DFT results

- Tl2WO4 in P-3m1, electrons: HSE06 + SOC Seebeck coefficient at 600 K and a carrier concentration of 1e+18 cm⁻³ -713 μV K⁻¹, Seebeck coefficient at 600 K and a carrier concentration of 1e+19 cm⁻³ -514 μV K⁻¹, Seebeck coefficient at 600 K and a carrier concentration of 1e+20 cm⁻³ -316 μV K⁻¹, Seebeck coefficient at 600 K and a carrier concentration of 1e+21 cm⁻³ -121 μV K⁻¹
- Ba<sub>3</sub>Si<sub>6</sub>O<sub>12</sub>N<sub>2</sub> in P-3: r2SCAN meta-GGA strongest infrared line wavenumber 905 cm^-1, highest infrared intensity among the vibrational modes 6804 km/mol, summed IR intensity ΣI_IR 17237 km/mol, largest ω<sub>LO</sub> among the polar modes 1129 cm^-1
- wurtzite-stannite CdCu<sub>2</sub>GeS<sub>4</sub>, conduction-band electrons: HSE06 + SOC largest ratio of power factor to scattering time at room temperature 1.7 ×10¹⁰ W/(m K² s), largest ratio of power factor to scattering time at 600 K 4.7 ×10¹⁰ W/(m K² s), largest ratio of power factor to scattering time at 900 K 9.2 ×10¹⁰ W/(m K² s)
- chalcopyrite CuBSe<sub>2</sub>: r2SCAN meta-GGA rms deviation of boron atoms from their equilibrium positions along one axis at 0 K 5.9 pm, rms deviation of boron atoms from their equilibrium positions along one axis at room temperature 8.1 pm, rms deviation of copper atoms from their equilibrium positions along one axis at 0 K 4.8 pm, rms deviation of copper atoms from their equilibrium positions along one axis at room temperature 10.3 pm, rms deviation of selenium atoms from their equilibrium positions along one axis at 0 K 3.7 pm, rms deviation of selenium atoms from their equilibrium positions along one axis at room temperature 7.4 pm
- alpha-Bi<sub>2</sub>Te<sub>3</sub>: r2SCAN+rVV10 thermal pressure slope ∂P<sub>th</sub>/∂T along a at room temperature 1.4 MPa/K, thermal pressure coefficient along the b axis at room temperature 1.4 MPa/K, c-axis thermal pressure coefficient at room temperature 0.93 MPa/K
- chalcopyrite InLiTe<sub>2</sub> in I-42d: r2SCAN+rVV10 formation energy per atom -0.7 eV per atom
- HfSiO4 in I41/amd, at 600 K: r2SCAN meta-GGA phonon frequency below which 50% of the heat is carried 83 cm^-1, phonon frequency below which 90% of the heat is carried 289 cm^-1
- RhOF in Pmmn, at 300 K: r2SCAN+rVV10 cubic anharmonicity of the forces at classical thermal amplitudes as a percentage of the harmonic term 14, percent of heat-carrying phonon scattering due to four-phonon processes 12, percentage of κ<sub>lat</sub> carried by phonon coherences 0.00
- NiTaTe<sub>5</sub> in Cmcm: r2SCAN + SOC (remark: The undoped crystal's own electrons and holes change the coefficient by 10 μV/K or more up to 10²¹ per cm³ at 300 K, up to 10²¹ at 600 K and up to 10²¹ at 900 K, and the second set's often at heavier doping and lower temperature too. Those values, of which some even have their sign reversed, hang on the overlap, and on giving electrons and holes the same relaxation time. r2SCAN can close a real gap. HSE06 gives these bands no gap) equilibrium electron-hole pair density of the undoped crystal at room temperature 2.9e+21 cm⁻³, equilibrium electron-hole pair density of the undoped crystal at 600 K 2.9e+21 cm⁻³, equilibrium electron-hole pair density of the undoped crystal at 900 K 3e+21 cm⁻³
- FeGa2S4 in I-4: r2SCAN meta-GGA (remark: has imaginary modes; without LO-TO splitting) highest phonon wavenumber at q = 0 (without LO–TO splitting) 355 cm^-1
- ZnYCsSe<sub>3</sub> in Cmcm, p-type carriers: HSE06 + SOC Seebeck coefficient at 900 K and a carrier concentration of 1e+18 cm⁻³ 652 μV K⁻¹, Seebeck coefficient at 900 K and a carrier concentration of 1e+19 cm⁻³ 455 μV K⁻¹, Seebeck coefficient at 900 K and a carrier concentration of 1e+20 cm⁻³ 263 μV K⁻¹, Seebeck coefficient at 900 K and a carrier concentration of 1e+21 cm⁻³ 105 μV K⁻¹
- Rb2PdTe2 in Immm, at 300 K: r2SCAN+rVV10 grain-interior phonon thermal conductivity parallel to a at 100 nm grain size 2.1 W/(m·K), grain-interior phonon thermal conductivity parallel to b at 100 nm grain size 0.88 W/(m·K), intragrain lattice thermal conductivity along c for a grain size of 100 nm 0.83 W/(m·K)
- SrGa2O4 in P21/c: r2SCAN meta-GGA average volume per atom 14 Å³/atom; vs observed: volume = 14.42 Å³/atom (diffraction)
- HfF<sub>4</sub> in P2<sub>1</sub>/c, at 300 K: r2SCAN meta-GGA frequency at which the normalised accumulated lattice thermal conductivity for 100 nm crystallites reaches 50% 67 cm^-1, frequency at which the normalised accumulated lattice thermal conductivity for 100 nm crystallites reaches 90% 190 cm^-1
- VNa<sub>3</sub>O<sub>3</sub>S in R3c, p-type carriers: HSE06 + SOC (remark: The holes are so heavy that they may hop rather than move in bands, which the calculation assumes) Seebeck coefficient at room temperature and a carrier concentration of 1e+18 cm⁻³ 769 μV K⁻¹, Seebeck coefficient at room temperature and a carrier concentration of 1e+19 cm⁻³ 571 μV K⁻¹, Seebeck coefficient at room temperature and a carrier concentration of 1e+20 cm⁻³ 374 μV K⁻¹, Seebeck coefficient at room temperature and a carrier concentration of 1e+21 cm⁻³ 185 μV K⁻¹
- Cd<sub>2</sub>HgSeS<sub>2</sub> in Cmc2<sub>1</sub>: r2SCAN+rVV10 average volume per atom 26 Å³/atom
- AcHICl in R3m, at 600 K: r2SCAN+rVV10 cubic anharmonicity of the forces at classical thermal amplitudes as a percentage of the harmonic term 28, percent of heat-carrying phonon scattering due to four-phonon processes 15, percentage of κ<sub>lat</sub> carried by phonon coherences 3
- wurtzite-kesterite ZnCu<sub>2</sub>SiS<sub>4</sub>, inner-shell 2p3/2 electrons of S atoms: HSE06 hybrid DFT BE relative to the VBM 161.38 eV
- V<sub>2</sub>Pd<sub>3</sub>S<sub>8</sub> in P-3m1, conduction-band electrons: HSE06 + SOC Seebeck coefficient at 900 K and a carrier concentration of 1e+18 cm⁻³ -694 μV K⁻¹, Seebeck coefficient at 900 K and a carrier concentration of 1e+19 cm⁻³ -496 μV K⁻¹, Seebeck coefficient at 900 K and a carrier concentration of 1e+20 cm⁻³ -300 μV K⁻¹, Seebeck coefficient at 900 K and a carrier concentration of 1e+21 cm⁻³ -117 μV K⁻¹
- Ti<sub>3</sub>AgS<sub>6</sub> in P-31c: r2SCAN meta-GGA phonon energy at 50% accumulation of the 77 K electrical resistivity 13 meV
- K<sub>2</sub>SiAs<sub>2</sub> in Ibam: r2SCAN + SOC thermoelectric power of the undoped crystal at 900 K -137 μV K⁻¹
- GdRbTe<sub>4</sub> in P4/nbm: r2SCAN+rVV10 one-dimensional rms displacement of Rb atoms at 0 K 0.055 Å, one-dimensional rms displacement of Gd atoms at 0 K 0.037 Å, one-dimensional rms displacement of Te atoms at 0 K 0.042 Å
- Al<sub>4</sub>ZnCa<sub>3</sub>O<sub>10</sub> in Pca2<sub>1</sub>: r2SCAN meta-GGA single-crystal elastic constant C11 213 GPa, single-crystal elastic constant C12 57.1 GPa, single-crystal elastic constant C13 66.1 GPa, single-crystal elastic constant C22 189 GPa, single-crystal elastic constant C23 62.0 GPa, single-crystal elastic constant C33 174 GPa
- InYBa<sub>2</sub>S<sub>5</sub> in Cmc2<sub>1</sub>, at 600 K: r2SCAN+rVV10 frequency at which the normalised accumulated lattice thermal conductivity for 100 nm crystallites reaches 50% 49 cm^-1, frequency at which the normalised accumulated lattice thermal conductivity for 100 nm crystallites reaches 90% 128 cm^-1